Computed values

PtNi in P-6m2
functional: LAK
net moment: 0.6 μB/atom
measured: Ni0.5Pt0.5 (alloy, Fm-3m): saturation moment per atom = 0.22 μB (average moment per atom)

Cs2GdAu7 in Cmcm
functional: PBE+U
net moment: 0.7 μB/atom

α-manganese telluride in P63/mmc, -4.5% axial strain in the [0001] direction
functional: DFT-LDA
net moment: 0.0 μB/atom

Ni2PtFe in P-6m2, ε = +2.4% along [1-100], all other strain components zero
functional: AM05
net moment: 1.1 μB/atom

Ca2InVO6 in C2/m
functional: PBE+U
net moment: 0.0 μB/atom

rhombohedral FeF3 in R-3c
functional: PBE+U
net moment: 0.0 μB/atom

MnKP in P4/nmm, under biaxial strain of +3% in the (001) plane
functional: GGA-PBE
remark: not the ground state
net moment: 0.5 μB/atom

VSn2S6 in P-3m1
functional: DFT-LDA
net moment: 0.1 μB/atom

MnCoPt3Pd3 in P-4m2, -3.6% uniaxial strain along [001]
functional: WC
net moment: 1.0 μB/atom

SmTe (samarium monotelluride) in P63/mmc, starting model isostructural with NiAs
functional: GGA-PBE
net moment: 3.0 μB/atom

VSSe, two-dimensional crystal
functional: HSE
net moment: 0.3 μB/atom

ReSeTe in P-6m2
functional: PBE+D3(BJ)
net moment: 0.1 μB/atom

GdScO3 (gadolinium scandate) in Pmm2
functional: MS2
net moment: 1.4 μB/atom

CaCu5-type LaNi5 in P6/mmm, at 8 GPa
functional: vdW-DF
remark: doubtful: the smearing may have much effect on the result
net moment: 0.1 μB/atom

CoNiSi2 in Pmm2, +1.5% shear strain between [001] and [010]
functional: GGA-PBEsol
net moment: 0.1 μB/atom

CuCrSnS4 in Imma
functional: GGA-PBEsol
net moment: 0.0 μB/atom

FeCuC2O6 in R-3, under biaxial strain of -2.25% in the (0001) plane
functional: GGA-PBE
net moment: 0.5 μB/atom

MnRb2Se2 in Ibam, +1.8% shear, axes [010] and [100]
functional: GGA-PBE
net moment: 1.0 μB/atom

Sr2SnMnO6 in P-3m1
functional: mBJ
remark: not the ground state
net moment: 0.3 μB/atom

Cs2NaFeF6 in Fm-3m
functional: HSE
net moment: 0.5 μB/atom

Mn3Fe3Sn2 in P-6m2
functional: GGA-PBEsol
net moment: 1.4 μB/atom

Fe4MnV in P-6m2, under biaxial strain of +1.5% in the (0001) plane
functional: rev-vdW-DF2
remark: doubtful
net moment: 1.1 μB/atom

InNiAuMn in P42/mmc
functional: DFT-LDA
net moment: 0.9 μB/atom

GaTi3O6 in R3
functional: GGA-PBEsol
net moment: 0.1 μB/atom

CuPdCo in P-3m1, under biaxial strain of -0.75% in the (0001) plane
functional: PW91
net moment: 0.6 μB/atom

PtNiMnFe in P4/mmm
functional: WC
net moment: 1.7 μB/atom

Ru6ZrSi6 in P6/mmm
functional: BLYP
remark: doubtful
net moment: 0.0 μB/atom

NbFeCaBaO6 in F-43m
functional: HSE
remark: not the ground state
net moment: 0.5 μB/atom

BaCrSb2 in I4/mmm, +2.4% uniaxial strain along [100], other dimensions held
functional: GGA-PBE
net moment: 0.0 μB/atom

Ni3BAs in Cmcm
functional: GGA-PBE
net moment: 0.0 μB/atom

Co3Pd in R-3m, -2.25% (0001) biaxial strain, out-of-plane dimension fixed
functional: GGA-PBE
net moment: 1.3 μB/atom

FeLaS3 in Pm-3m
functional: SCAN
net moment: 0.7 μB/atom